Calculated properties

At the DFT-r2SCAN level, silicon carbide [#187] shows an electronic DOS in a window of about ±0.2 eV centered on the Fermi energy of 0.258 states/eV per atom, an average vF of 11.46 10⁵ m/s and a relative total energy (P3m1 phase taken as zero) of 1470 meV per atom.
According to DFT-PBE, ordered PbSe0.25Te0.75 [#160] has a computed band gap of 0.52 eV.
According to PBE+D3, rhombohedral Al4C3 [R-3m] has a hole effective mass mh* harmonically averaged over directions of 0.786 mₑ.
At the DFT-r2SCAN level, ordered Sn0.5Ge0.5Se [#26] (remark: doubtful: it includes the strain energy of another functional's geometry) shows an E_form of -0.30 eV atom⁻¹.
According to PET-OMAD-S (machine-learned potential), B2 cesium bromide (under biaxial strain of +2.4% in the (110) plane) (remark: without LO-TO splitting) has a highest Γ-point phonon frequency of 69 cm⁻¹. Experimentally, unstrained CsBr (Pm-3m) has a highest zone-centre phonon of 76.39 cm⁻¹ (measured phonon dispersion).
According to SevenNet-0 (machine-learned potential), ordered GaP0.375As0.25Sb0.375 [#6] has an E_form of -0.26 eV atom⁻¹.
According to DFT-PBE, ZrSi2O6 [C222] has an effective mass of electrons of 0.65 mₑ.
At the DFT-HSE06 level, YSc4GaN6 [#99] (P = 6 GPa) shows a computed band gap of 0.92 eV.
At the PET-MAD-S 1.6 (machine-learned potential) level, Li6SbBi [#187] shows an average volume per atom of 20.3 Å^3/atom.
According to PBE+D3(BJ), TiSn3S4Se4 [#156] (under biaxial strain of +0.75% in the (0001) plane) has a unit cell dimension a of 3.711 Å, a c lattice constant of 23.52 Å, a crystallographic density Dx of 5.021 g/cc, an average nearest-neighbor distance of 2.609 Å, a shortest bond length from Se to its first coordination sphere of 2.625 Å and a maximum first-shell Se–neighbour separation r_max of 2.698 Å.
According to DFT-PBEsol, L12 PdCu3 [Pm-3m] has an average volume per atom of 12.2 Å^3/atom. When PdCu3 (Pm-3m) is measured, the volume is 12.56 Å³/atom (diffraction).
At the HSE06@PBE level, ZrGe3O8 [#21] (under biaxial strain of -3% in the (100) plane) shows a computed band gap of 4.44 eV.
According to DFT-PBEsol, ordered Hf0.5Ti0.5GeSi [#22] (uniaxial strain ∥ [100]: -2%) has a maximum first-shell Ge–neighbour separation r_max of 2.899 Å and an average lateral strain of 0.385 %.
According to DFT-HSE06, cubic perovskite lead titanate has a computed minimum direct band gap of 2.555 eV.
At the DFT-PBEsol level, Ta3AlC2 [#194] shows a unit cell dimension a of 3.077 Å, a c lattice constant of 19.13 Å, a crystallographic density Dx of 12.58 g/cc, an average nearest-neighbor distance of 2.291 Å, a shortest bond length from Al to its first coordination sphere of 2.843 Å and a maximum first-shell Al–neighbour separation r_max of 3.077 Å. Experiment gives it a = 3.09, c = 19.16 Å and a density of 12.2 g/cm³ (theoretical density from lattice parameters).
According to WC, Hg2AsI [P3m1] has an electronic DOS in a window of about ±0.2 eV centered on the Fermi energy of 0.309 states/eV per atom and an average vF of 6.602 10⁵ m/s.
According to SevenNet-0+D3(BJ) (machine-learned potential), 3R-MoSSe [#160] (under biaxial strain of -2% in the (0001) plane) has an average volume per atom of 18.1 Å^3/atom.
At the DFT-PBEsol level, Ag3Bi [#25] shows an E_form of 0.10 eV atom⁻¹.
According to SevenNet-0 (machine-learned potential), zinc-blende GaSb [F-43m] (+2% biaxial strain in the (001) plane) has a lowest zone-centre optic mode frequency (negative when imaginary) of 175.6 cm⁻¹.
According to r2SCAN+rVV10, PdPt2Se3 [#36] has a computed band gap of 0.00 eV.
According to DFT-PBE, Pb2FeNbO6 [#123] has a net magnetization of 0.41 μB per atom.
At the DFT-r2SCAN level, Ba2VRuO6 [#123] (strained +2.4% in shear between [100] and [001]) (remark: doubtful) shows a spin polarisation in the vicinity of the Fermi level of 2.99 %.
At the DFT (LDA) level, Ti2NbCu3 [#156] shows an electronic DOS in a window of about ±0.2 eV centered on the Fermi energy of 1.028 states/eV per atom.
At the GW (G₀W₀@PBE) level, aluminum monoxycarbide [#187] (P = 3 GPa) shows a computed band gap of 3.38 eV.
At the PET-OMat-S (machine-learned potential) level, Hg4As2S [#123] shows an elastic stiffness constant C11 of 71.43 GPa, an elastic stiffness constant C12 of 27.56 GPa, an elastic stiffness constant C13 of 27.25 GPa, an elastic stiffness constant C33 of 100.8 GPa and an elastic stiffness constant C44 of 7.66 GPa.
At the DFT-PBE level, ZrVCl6 [#225] (remark: not the ground state) shows a maximum atom-resolved spin moment of 2.625 μ_B, a polycrystalline Poisson's ratio ν (Hill average) of 0.284, a longitudinal wave speed cL in a polycrystal of 5.470 km/s, a speed of sound (shear waves, polycrystal) of 3.005 km/s and a θD^el of 322.6 K.
According to DFT-PBE, Ti8BiO7 [#65] (under biaxial strain of +1.2% in the (001) plane) has an electronic DOS in a window of about ±0.4 eV centered on the Fermi energy of 0.567 states/eV per atom, a spin polarisation in the vicinity of the Fermi level of 11.34 %, a maximum atom-resolved spin moment of 0.210 μ_B, a strain energy per atom of 3.444 meV per atom and an average in-plane stress (tensile positive) of 3.517 GPa.
According to DFT-PBE, Zr5Ge3 [#193] (+3% axial strain along [0001] at fixed cross-section) (remark: doubtful) has a strain energy per atom of 12.30 meV per atom.
At the DFT-r2SCAN level, ordered Hf0.5Ti0.5C [#166] (under biaxial strain of -0.75% in the (0001) plane) shows a lattice strain perpendicular to the (0001) planes of 0.382 %.
According to DFT (LDA), Cu3Co3Ni4 [#99] has a net magnetization of 0.65 μB per atom.
At the PET-MAD-S 1.6+D3(BJ) (machine-learned potential) level, Li4AsH [#88] (uniaxial strain ∥ [001]: -2.25%) shows a strain energy per atom of 1.621 meV per atom and a uniaxial stress σ (positive in tension) of -1.551 GPa.
According to DFT-r2SCAN, L10 iron platinum [#123] has an average volume per atom of 13.9 Å^3/atom. Measurements on FePt (P4/mmm) find a volume of 13.70 Å³/atom (diffraction).